DFT results

Task: estimate the EAM (force field) result for Ti3Mo5 in P4/mmm, no. 123.
Answer: Hill-averaged shear modulus G_H 93.46 GPa, isotropic Young's modulus in the Voigt–Reuss–Hill (VRH) scheme 241.7 GPa, second-order elastic constant C11 313.6 GPa, second-order elastic constant C12 142.8 GPa, second-order elastic constant C13 140.7 GPa and second-order elastic constant C33 280.5 GPa

Q: What does r²SCAN give for ZrTa2Fe3 in P4/mmm, no. 123?
A: The K_0 is 170 GPa.

Task: estimate the r²SCAN result for Ba3Zn2Ge2 in Immm, no. 71.
Answer: K_0 34 GPa

Task: estimate the AK13 result for MoS2 in P-6m2, no. 187 (external pressure of 2 GPa).
Answer: effective mass of electrons 0.74 m_e
Measurements on MoS2 (P63/mmc) find an electron mass of 0.85 m_e (approximate, electron-doped surface layer, density of order 1e13 cm-2, ARPES).

Q: What does r²SCAN give for IrNiSi4 in R-3m, no. 166 (-0.8% strain applied along the [0001] axis)?
A: The V/N is 14.1 Å³/atom.

Q: What does HSE06 give for Ca2MnO4 in I4/mmm, no. 139 (remark: not the ground state)?
A: The magnetization M is 0.43 μB/atom.

Task: estimate the MS-B86bl result for Ti2Si2O7 in C2/m, no. 12.
Answer: magnetization M 0.18 μB/atom

Q: What does r2SCAN+SOC give for ZrB12 in Fm-3m, no. 225?
A: The N(E) within ~0.4 eV of E_F is 0.095 states/eV per atom.

Task: estimate the AM05 result for Ti2MoN3 in Immm, no. 71 (external pressure of 12 GPa).
Answer: N(E) within ~0.2 eV of E_F 0.430 states/eV per atom

Q: What does HSE06 give for LiCa2AgCl6 in R3, no. 146 (external pressure of 2 GPa)?
A: The theoretical E_gap is 5.38 eV.

Task: estimate the optB88-vdW result for BaZn2As2 in P-3m1, no. 164.
Answer: V/N 24.6 Å³/atom
As measured, BaZn2As2 (Pnma) has a volume of 23.19 Å³/atom (diffraction).

Task: estimate the HSE06 result for FePd6Cu in P4/mmm, no. 123.
Answer: N(E) within ~0.2 eV of E_F 0.537 states/eV per atom, electron spin polarization in an energy window around E_F -67.50 % and max. atomic spin moment m_s 3.822 μB

Q: What does r²SCAN give for WNb6 in I4/mmm?
A: The theoretical E_gap is 0.00 eV.

Task: estimate the GAM result for KNaNb2Se6 in Cmm2, no. 35 (remark: doubtful: it relaxed to a cell whose proportions differ from the given one's by over 8%).
Answer: V/N 29.2 Å³/atom

Q: What does r²SCAN give for Sc3Ru2Ga in P4/mmm, no. 123 ((001) plane strained biaxially by +1%)?
A: The N(E) within ~0.2 eV of E_F is 0.463 states/eV per atom, the strain energy is 2.329 meV per atom and the ⟨σ_∥⟩ (tension positive) is 1.975 GPa.

Task: estimate the GGA-PBEsol result for CeCuIn2 in Cmcm, no. 63.
Answer: formation enthalpy -0.27 eV atom⁻¹

Task: estimate the PET-OMat-S (machine-learned potential) result for AuCuNiSn in Ama2, no. 40.
Answer: K_0 122 GPa

Q: What does SCAN0 give for C10H6Tl2F4N4 in C2/m, no. 12?
A: The theoretical E_gap is 3.80 eV.

Task: estimate the HSE06 result for Pt7Ni5 in Pmm2, no. 25 ((010) plane strained biaxially by +2%).
Answer: N(E) within ~0.4 eV of E_F 0.360 states/eV per atom, electron spin polarization in an energy window around E_F -12.35 % and max. atomic spin moment m_s 1.344 μB

Q: What does HSE06 give for Li2MnCl4 in I-42m (+2.4% biaxial strain in the (001) plane, other dimensions held)?
A: The theoretical E_gap is 5.68 eV.

Q: What does HSE06 give for MgCdCo2Ni2In2 in P-4m2, no. 115 (external pressure of 6 GPa)?
A: The theoretical E_gap is 0.00 eV.

Task: estimate the r²SCAN result for LaAgIn4Ga2 in P4/mmm, no. 123.
Answer: density 7.372 g/cm³, ⟨d_NN⟩ 2.794 angstrom, unit-cell parameter a 4.786 angstrom, unit-cell edge length c 8.313 angstrom and average Ag-site bond length (8 nearest neighbors) 2.838 angstrom

Q: What does sX-LDA give for In2SbAs in P-6m2?
A: The theoretical E_gap is 0.00 eV.
Experimentally, InAs0.50Sb0.50 (alloy, zinc blende, F-43m) has a band gap of 0.11 eV (film, 5 K, magneto-infrared transmission).

Task: estimate the revM06 result for LaBr3 in P63/mmc, no. 194.
Answer: theoretical E_gap 5.39 eV
In experiments on LaBr3 (P63/m), the optical gap is 5.4 eV (10 K, synchrotron luminescence excitation spectra).